Computed values

r²SCAN+rVV10 predicts that AgCrS2 [R3m] (+2% axial strain in the [0001] direction) has a total magnetic moment per atom of 0.75 Bohr magnetons per atom. r²SCAN gives Na2ZnV3O8 [R-3m] a total magnetic moment per atom of 0.21 Bohr magnetons per atom. GGA-PBEsol predicts that Cu2FeGeS4 [I-42m] has a total magnetic moment per atom of 0.48 Bohr magnetons per atom. As measured, unstrained Fe5B2P (tetragonal Cr5B3 type, I4/mcm) has a saturation moment per atom of 1 μB (ceramic, 5 K, SQUID magnetometry). LDA gives Fe5B2P [I4/mcm] ((001)-plane biaxial strain: +4.5%) a total magnetic moment per atom of 0.86 Bohr magnetons per atom.